When cubic Ru₂FePb in Fm3̄m is calculated with SevenNet-l3i5 (machine-learned potential), the bulk modulus B is 151 GPa.
Measurements on AgGaTe2 (I-42d) find a bulk modulus of 41.21 GPa (powder). We ran r²SCAN on chalcopyrite silver gallium ditelluride and found that its bulk modulus B is 46 GPa.
As measured, Si (Fd-3m) has a bulk modulus of 99 GPa (diamond). When diamond cubic elemental silicon in Fd3̄m is calculated with PBEsol, the bulk modulus B is 94 GPa.
Measurements on InP (cubic, F-43m) find a bulk modulus of 71 GPa. When wurtzite indium(III) phosphide is calculated with PET-OMat-S (machine-learned potential), the bulk modulus B is 58 GPa.
When CoMnSb in I-4m2 is calculated with MACE-MPA-0 (machine-learned potential) (remark: not the ground state), the bulk modulus B is 116 GPa.
When monoclinic Zn₂HfSiO₆ in P2₁/c is calculated with SevenNet-0 (machine-learned potential), the bulk modulus B is 220 GPa.
We ran optB88-vdW on cubic NaCu₂ in Fd3̄m and found that its bulk modulus B is 68 GPa.
We ran PBEsol on hexagonal In₂AlN₃ in P6₃mc and found that its bulk modulus B is 152 GPa.
When orthorhombic LiAuTe in Fddd is calculated with PET-OMAD-S (machine-learned potential), the bulk modulus B is 26 GPa.
We ran PET-OMAD-S (machine-learned potential) on tetragonal Zn₂SSe in P4̄m2 and found that its bulk modulus B is 69 GPa.
Experimentally, unstrained GaSb (F-43m) has a bulk modulus of 56 GPa (polycrystal, 298 K). When zincblende gallium(III) antimonide in F4̄3m (keeping the GaBi lattice) is calculated with PET-OMat-S (machine-learned potential), the bulk modulus B is 24 GPa.
When tetragonal NiAg₃ in P4/mmm is calculated with PET-OMat-S (machine-learned potential), the bulk modulus B is 105 GPa.